crystal & symmetry & system & theory & remark & magnetic moment [μB/atom] & expt. \\
\hline
cubic CoV$_{3}$ & Pm$\bar{3}$n, no. 223 & on the lattice of V3Ir & LAK & - & 0.1 & - \\
ZrNi2Al & Fm-3m & on the lattice of ZrNi2Ga & LDA & - & 0.0 & - \\
cubic Co$_{3}$Ta & Pm$\bar{3}$m, no. 221 & on the lattice of TaIr3 & vdW-DF2 & - & 0.4 & - \\
cubic perovskite RuBaO$_{3}$ & - & - & r²SCAN & doubtful & 0.5 & saturation moment per atom 0.16 μB (3C cubic perovskite) \\
tetragonal Cu$_{2}$AgTi & I$\bar{4}$m2, no. 119 & on the lattice of TiAgAl2 & PBEsol & - & 0.2 & - \\
tetragonal AlNiCoTa & P4mm, no. 99 & on the lattice of TaRuNiAl & PBEsol & - & 0.2 & - \\
half-Heusler ZrCoSb & F-43m & on the lattice of ZrCoBi & PBEsol & - & 0.0 & - \\
cubic SnNi$_{2}$Sc & Fm$\bar{3}$m, no. 225 & on the lattice of ScNi2Ga & PBEsol & - & 0.0 & - \\
CoGa & Pm-3m & on the lattice of RuGa & LDA & - & 0.0 & - \\
cubic Ga$_{2}$CuCo & Fm$\bar{3}$m, no. 225 & on the lattice of CoCuAl2 & PW91 & - & 0.0 & - \\
tetragonal TiVHf$_{2}$N$_{4}$ & I4/mmm, no. 139 & - & PBEsol & not the ground state & 0.1 & - \\
cubic TiF$_{2}$ & Fm$\bar{3}$m, no. 225 & - & r2SCAN+rVV10 & - & 0.7 & - \\
rhombohedral Ti$_{3}$CN & R3m, no. 160 & - & PW91 & - & 0.0 & - \\
tetragonal Co$_{2}$RhMo & P4/mmm, no. 123 & - & PBE & - & 0.2 & - \\
A15 V$_{3}$Ge & Pm$\bar{3}$n, no. 223 & on the lattice of V3Si & LDA & - & 0.0 & - \\
Ir2GeSi & Fm-3m & - & LDA & doubtful & 0.0 & - \\
cubic NiScSb & F$\bar{4}$3m, no. 216 & on the lattice of LuNiSb & WC & - & 0.0 & - \\
HfNi2Al & Fm-3m & on the lattice of HfPd2Al & PBEsol & - & 0.0 & - \\
tetragonal AlCo & P4/mmm, no. 123 & on the lattice of TiAl & PBE & - & 0.4 & - \\
CuZn2O3 & I4/mmm & - & PBEsol & doubtful & 0.1 & - \\
NiGa & Pm-3m & on the lattice of RuGa & LDA & - & 0.0 & - \\
hexagonal Pb$_{2}$Cr & P6$_{2}$22, no. 180 & - & PBEsol & - & 1.4 & - \\
cubic NiTiGe & F$\bar{4}$3m, no. 216 & on the lattice of TiPtGe & rSCAN & - & 0.0 & - \\
cubic CoTiAs & F$\bar{4}$3m, no. 216 & on the lattice of TiCoSb & PBEsol & - & 0.0 & - \\